Computed values

When CoPt2Cu (Pmmm, no. 47) is calculated with DFT-r2SCAN, the lowest optical phonon at the zone centre (negative if imaginary) is 81.90 cm⁻¹.
When MnRhSb (F-43m) is calculated with DFT-r2SCAN, the lattice constant a is 6.101 Å, the density is 8.179 g/cm³, the mean distance to the nearest neighbour is 2.642 Å and the mean distance from Sb to its 4 nearest neighbours is 2.642 Å. When it is measured, a = 6.152 Å (C1_b half-Heusler, 298 K).
We ran MACE-MPA-0 (machine-learned potential) on Bi4O7 (P-1, no. 2) (+1% biaxial strain parallel to (001)) and found that its volume is 16.3 Å³ per atom. Experiment gives unstrained Bi4O7 (P-1) a volume of 15.47 Å³/atom (diffraction).
When B7P2As3Sb2 (R3m, no. 160) ((11-20) in-plane biaxial strain of +3.6%, no out-of-plane cell relaxation) is calculated with CAM-B3LYP, the calculated band gap is 3.59 eV.